Calculated properties

| Compound | Symmetry | System | Functional | Result | lab value |
|---|---|---|---|---|---|
| MnFe3Ni4 | I4/mmm | +1.5% uniaxial strain along [001] | DFT-PBE | cell length a 5.039 Å; lattice constant c 7.216 Å; crystal density 8.288 g/cm^3; ⟨dNN⟩ 2.520 Å; smallest first-neighbour distance of manganese 2.520 Å; distance from Mn to its farthest first-shell neighbor 2.535 Å | - |
| ordered Hf0.25Zr0.75S0.5Se1.5 | Pm | - | PBE+D3(BJ) | cell length a 6.413 Å; b lattice parameter 3.703 Å; lattice constant c 11.99 Å; crystal density 5.775 g/cm^3; ⟨dNN⟩ 2.612 Å; β angle of the conventional unit cell 90.01 ° | - |
| Cd2MnSeTe2 | Imm2 | - | DFT-PBEsol | cell length a 4.456 Å; b lattice parameter 4.467 Å; lattice constant c 18.51 Å; crystal density 5.535 g/cm^3; ⟨dNN⟩ 2.671 Å; smallest first-neighbour distance of manganese 2.534 Å | - |
| ordered Hf0.6Ti0.4N | R-3m | - | DFT-PBEsol | cell length a 3.115 Å; lattice constant c 37.72 Å; crystal density 11.02 g/cm^3; ⟨dNN⟩ 2.181 Å | - |
| Ca2Mn6AsP4 | I4mm | - | DFT-PBE | cell length a 3.838 Å; lattice constant c 26.41 Å | - |
| Sr3ZrTi2O9 | P4/mmm | +1% equibiaxial strain in (110) | DFT (r2SCAN) | cell length a 4.019 Å; lattice constant c 12.06 Å; crystal density 5.065 g/cm^3; ⟨dNN⟩ 2.140 Å; smallest first-neighbour distance of titanium 1.934 Å; distance from Ti to its farthest first-shell neighbor 2.009 Å | - |
| tetragonal BaTiO3 | P4mm | - | DFT-PBE | cell length a 3.991 Å; crystal density 5.813 g/cm^3; ⟨dNN⟩ 2.092 Å; smallest first-neighbour distance of oxygen 1.823 Å; distance from O to its farthest first-shell neighbor 2.005 Å | a = 3.992, c = 4.036 Å (tetragonal, bulk), density = 6.02 g/cm³ (300 K) |
| Hf4AuCu | C2/m | -3% equibiaxial strain in (001) | DFT-PBE | cell length a 11.52 Å; b lattice parameter 3.122 Å; lattice constant c 6.624 Å; crystal density 14.11 g/cm^3; ⟨dNN⟩ 2.852 Å; smallest first-neighbour distance of copper 2.814 Å | - |
| VMo4 | Fmmm | -3% uniaxial strain parallel to [100] | DFT-PBE | cell length a 3.038 Å; b lattice parameter 4.483 Å; lattice constant c 22.11 Å; crystal density 9.590 g/cm^3; ⟨dNN⟩ 2.654 Å; smallest first-neighbour distance of molybdenum 2.619 Å | - |
| NbCrN | P4/nmm | -0.5% biaxial strain in the (001) plane | DFT-PBE | cell length a 3.009 Å; lattice constant c 7.389 Å; crystal density 7.888 g/cm^3; ⟨dNN⟩ 2.071 Å; smallest first-neighbour distance of nitrogen 2.033 Å; distance from N to its farthest first-shell neighbor 2.329 Å | unstrained NbCrN (Z-phase, P4/nmm): a = 3.037, c = 7.391 Å |
| Pb3HfSn2O9 | Cmmm | at 6 GPa | DFT-PBEsol | cell length a 5.708 Å; b lattice parameter 17.14 Å; lattice constant c 4.056 Å; crystal density 9.889 g/cm^3; ⟨dNN⟩ 2.160 Å; average Sn-site bond length (6 nearest neighbors) 2.017 Å | - |
| Li3BiFe2O6 | C2/m | - | PBE+U | cell length a 5.435 Å; b lattice parameter 9.690 Å; lattice constant c 5.239 Å; β angle of the conventional unit cell 105.6 ° | - |
| PtPdSi | P-62m | - | DFT-PBE | cell length a 6.461 Å; lattice constant c 3.662 Å; crystal density 12.40 g/cm^3; ⟨dNN⟩ 2.458 Å; smallest first-neighbour distance of palladium 2.543 Å; distance from Pd to its farthest first-shell neighbor 2.900 Å | - |
| ordered WSe1.5S0.5 | - | 2D sheet | DFT-PBE | cell length a 3.285 Å; b lattice parameter 5.686 Å; ⟨dNN⟩ 2.483 Å; separation of the outermost nuclei along the surface normal 3.410 Å | - |
| NbWMoSi6 | I4mm | - | DFT-PBE | cell length a 3.239 Å; lattice constant c 24.02 Å; crystal density 7.133 g/cm^3; ⟨dNN⟩ 2.634 Å | - |
| ScSi2TaO8 | I-4m2 | +1% uniaxial strain parallel to [001] | DFT-PBE | cell length a 6.535 Å; lattice constant c 6.031 Å; crystal density 5.287 g/cm^3; ⟨dNN⟩ 1.722 Å; smallest first-neighbour distance of silicon 1.650 Å; distance from Si to its farthest first-shell neighbor 1.650 Å | - |
| ordered Ga0.8Al0.2P0.2As0.8 | R3m | - | DFT-PBEsol | cell length a 3.975 Å; lattice constant c 48.70 Å; crystal density 4.758 g/cm^3; ⟨dNN⟩ 2.422 Å | - |
| tetragonal scheelite BiVO4 | - | - | PBE+U | cell length a 5.189 Å; lattice constant c 11.73 Å | a = 5.147, c = 11.722 Å (tetragonal scheelite type) |
| Cs2LiScCl6 | R-3m | +2.4% equibiaxial strain in (10-10) | DFT-PBEsol | cell length a 7.173 Å; lattice constant c 36.42 Å; crystal density 3.196 g/cm^3; ⟨dNN⟩ 2.704 Å; smallest first-neighbour distance of scandium 2.472 Å; distance from Sc to its farthest first-shell neighbor 2.489 Å | unstrained Cs2LiScCl6 (R-3m): a = 7.296, c = 35.989 Å (diffraction) |
| Mg4Zn3O7 | R-3m | - | DFT (r2SCAN) | cell length a 2.993 Å; lattice constant c 51.33 Å; crystal density 5.072 g/cm^3; ⟨dNN⟩ 2.112 Å; smallest first-neighbour distance of magnesium 2.095 Å; distance from Mg to its farthest first-shell neighbor 2.111 Å | - |
| Al3InP4 | Amm2 | +2.25% uniaxial strain along [100] | DFT-PBE | cell length a 4.059 Å; b lattice parameter 7.939 Å; lattice constant c 11.10 Å; crystal density 2.968 g/cm^3; ⟨dNN⟩ 2.404 Å; smallest first-neighbour distance of phosphorus 2.363 Å | - |
| ordered Ta0.75Nb0.25Ni2 | P3m1 | - | DFT (r2SCAN) | cell length a 4.757 Å; lattice constant c 7.737 Å; crystal density 12.11 g/cm^3; ⟨dNN⟩ 2.484 Å; smallest first-neighbour distance of nickel 2.349 Å; distance from Ni to its farthest first-shell neighbor 2.408 Å | - |
| CaMg3H8 | Immm | - | DFT-PBEsol | cell length a 6.354 Å; b lattice parameter 6.357 Å; lattice constant c 6.671 Å; crystal density 1.492 g/cm^3; ⟨dNN⟩ 1.957 Å; smallest first-neighbour distance of hydrogen 1.901 Å | - |
| ZrNbN2 | P-6m2 | +1% equibiaxial strain in (0001) | DFT-PBEsol | cell length a 3.072 Å; lattice constant c 5.485 Å; crystal density 7.856 g/cm^3; ⟨dNN⟩ 2.225 Å; smallest first-neighbour distance of zirconium 2.278 Å; distance from Zr to its farthest first-shell neighbor 2.278 Å | - |
| cubic perovskite YAlO3 | - | pressure: 5 GPa | DFT (r2SCAN) | cell length a 3.655 Å; crystal density 5.574 g/cm^3; ⟨dNN⟩ 1.979 Å; smallest first-neighbour distance of yttrium 2.584 Å; distance from Y to its farthest first-shell neighbor 2.584 Å; relative change in volume ΔV/V0 -2.109 % | YAlO3 (orthorhombic perovskite, Pnma) at ambient pressure: density = 5.35 g/cm³ |
| VW | I4_1/amd | - | DFT-PBEsol | cell length a 6.135 Å; lattice constant c 6.121 Å; crystal density 13.54 g/cm^3; ⟨dNN⟩ 2.655 Å; smallest first-neighbour distance of tungsten 2.655 Å; distance from W to its farthest first-shell neighbor 2.655 Å | - |
| Ti3PtSi4 | Pm | +1.5% equibiaxial strain in (001) | DFT-PBEsol | cell length a 4.997 Å; b lattice parameter 3.772 Å; lattice constant c 6.201 Å; crystal density 6.413 g/cm^3; ⟨dNN⟩ 2.486 Å; smallest first-neighbour distance of platinum 2.463 Å | - |
| RhCu3 | Cmmm | - | DFT-PBEsol | cell length a 5.208 Å; b lattice parameter 7.139 Å; lattice constant c 2.591 Å; crystal density 10.12 g/cm^3; ⟨dNN⟩ 2.561 Å; smallest first-neighbour distance of rhodium 2.561 Å | - |
| Hg2SSe | Cm | +1.6% biaxial strain in the (010) plane | DFT-PBEsol | cell length a 15.95 Å; b lattice parameter 4.174 Å; lattice constant c 7.483 Å; crystal density 7.724 g/cm^3; ⟨dNN⟩ 2.590 Å; smallest first-neighbour distance of sulfur 2.564 Å | - |
| AlN | - | -1.6% uniaxial strain parallel to [11-20] | DFT-PBEsol | cell length a 3.112 Å; lattice constant c 5.000 Å; crystal density 3.280 g/cm^3; ⟨dNN⟩ 1.883 Å; smallest first-neighbour distance of nitrogen 1.883 Å; distance from N to its farthest first-shell neighbor 1.902 Å | unstrained AlN (P63mc): density = 3.24 g/cm³; unstrained AlN (hP4, P63mc): a = 3.11 Å |
| ordered Ge0.5SiSn0.5C | Imm2 | pressure: 3 GPa | DFT (r2SCAN) | cell length a 3.184 Å; b lattice parameter 3.539 Å; lattice constant c 15.69 Å; crystal density 5.100 g/cm^3; ⟨dNN⟩ 2.008 Å | - |
| Hf2TiN2O | I4/mmm | - | DFT-PBEsol | cell length a 3.135 Å; lattice constant c 13.16 Å; crystal density 11.52 g/cm^3; ⟨dNN⟩ 2.174 Å; smallest first-neighbour distance of nitrogen 2.163 Å; distance from N to its farthest first-shell neighbor 2.232 Å | - |